Calculated properties

ordered PbZr$_{0.5}$Ti$_{0.5}$O$_{3}$ [No. 160] | HSE06 | theoretical minimum direct band gap 3.911 eV
BiCuMn$_{2}$Se$_{4}$ [No. 8], -2% axial strain in the [010] direction | PBEsol | theoretical minimum direct band gap 0.633 eV
Ge$_{3}$Si$_{2}$Sn [No. 44], biaxially strained by +2.4% in the (001) plane, cell otherwise fixed | HSE06 | theoretical minimum direct band gap 1.032 eV
Cs2TlBiBr6 [Fm-3m], -2.4% biaxial strain in the (001) plane | revPBE | theoretical minimum direct band gap 1.453 eV
CdMg$_{3}$O$_{6}$Zn$_{2}$ [No. 6], -2.4% axial strain along [010] at fixed cross-section | r2SCAN | theoretical minimum direct band gap 1.647 eV
potassium yttrium tetrafluoride (KYF$_{4}$) [No. 166], -1.2% axial strain in the [11$\bar{2}$0] direction | PBE | theoretical minimum direct band gap 7.472 eV
GeHfO$_{8}$Si$_{2}$ [No. 47] | HSE06 | theoretical minimum direct band gap 3.555 eV
Cl$_{2}$Li$_{5}$N [No. 166], +1.5% axial strain along [1$\bar{1}$00] at fixed cross-section | HSE06 | theoretical minimum direct band gap 3.138 eV
Bi2SSeTe, two-dimensional (2D) nanosheet | HSE03 | theoretical minimum direct band gap 1.621 eV
AlBN$_{2}$ [No. 8], -1.6% biaxial strain parallel to (100) | HSE06@PBE | theoretical minimum direct band gap 5.139 eV
ZrO2 [Pca21], -1% biaxial strain in the (001) plane | PBE0@PBE | theoretical minimum direct band gap 6.718 eV [lab value: unstrained ZrO2 (monoclinic, P21/c): smallest direct gap = 5.3 eV (electron energy loss spectroscopy)]
C4A3 (Ca$_{4}$Al$_{6}$O$_{13}$) [No. 217] | HSE06@PBE | theoretical minimum direct band gap 5.494 eV
ruthenium diselenide (RuSe$_{2}$) [No. 205] | HSE06@PBE | theoretical minimum direct band gap 1.187 eV
ordered Ge$_{0.5}$Sn$_{0.5}$O [No. 99] | r2SCAN+rVV10 | theoretical minimum direct band gap 2.078 eV
CdZn3S3Se [R3m] | HSE06@PBE | theoretical minimum direct band gap 2.568 eV
Cl$_{6}$Cs$_{4}$Zn [No. 229], pressurized to 1.5 GPa | PBEsol | theoretical minimum direct band gap 4.129 eV
RbAgO [I4/mmm] | HSE06@PBE | theoretical minimum direct band gap 2.981 eV
Mg2PCl [R3m], -2.4% biaxial strain in the (0001) plane | HSE06@PBE | theoretical minimum direct band gap 0.970 eV
SrScGeH [P3m1], on the lattice of SrAlGeH | HSE06 | theoretical minimum direct band gap 1.884 eV
phenacite-type trigermanium tetranitride | HSE06@PBE | theoretical minimum direct band gap 3.855 eV
yttrium monoaluminate (YAlO$_{3}$) [No. 62] | AM05 | theoretical minimum direct band gap 5.708 eV
Ga2Al2SbAs3 [Amm2] | HSE06 | theoretical minimum direct band gap 1.114 eV
CaF$_{4}$Mg [No. 123], +2% biaxial strain parallel to (100) | WC | theoretical minimum direct band gap 6.134 eV
ordered Hf$_{0.5}$Zr$_{0.5}$SiO$_{4}$ [No. 6] | RPBE | theoretical minimum direct band gap 4.207 eV